Simulation summary

formula & space group & lab value & functional & result \\
\hline
AgPdF$_3$ & Pnma & - & r2SCAN & calculated band gap 1.87 eV \\
Na$_2$NiMn$_4$Cl$_{13}$ & P$\bar{1}$ & - & r²SCAN+U & volume 23.7 Å³ per atom \\
RePt & P4/mmm & - & r2SCAN & formation energy 0.03 eV per atom \\
cesium strontium iodide & Cmcm & - & r²SCAN+rVV10 & energy to give off solid I 2.97 eV per atom; mass that the first step gives off as I 42.2 % \\
Sr$_3$CaN$_2$Cl$_2$ & Cm & - & HSE06 & calculated band gap 3.07 eV \\
BaPtAs & P2$_1$3 & - & r²SCAN+rVV10 & volume 25.4 Å³ per atom \\
spinel CoFe2O4 & Fd-3m & - & r²SCAN+U & calculated least direct gap 1.78 eV \\
SrCuVS$_3$ & Cmcm & - & r2SCAN & calculated band gap 0.00 eV \\
CaCr2Te4 & Fd-3m & - & r2SCAN & largest atomic moment 3.29 μB; magnetisation 0.32 T; lead of parallel spins over the best other order 35 meV per magnetic atom \\
scheelite-type bismuth arsenate & - & volume 12.58 Å³/atom (diffraction) & r²SCANh & volume 12.6 Å³ per atom \\
RaCuScSe$_3$ & Cmcm & - & HSE06 & calculated band gap 1.54 eV \\
ordered Mg$_{2.5}$Cd$_{0.5}$Bi$_2$ & P$\bar{4}$m2 & - & r2SCAN & formation energy -0.25 eV per atom \\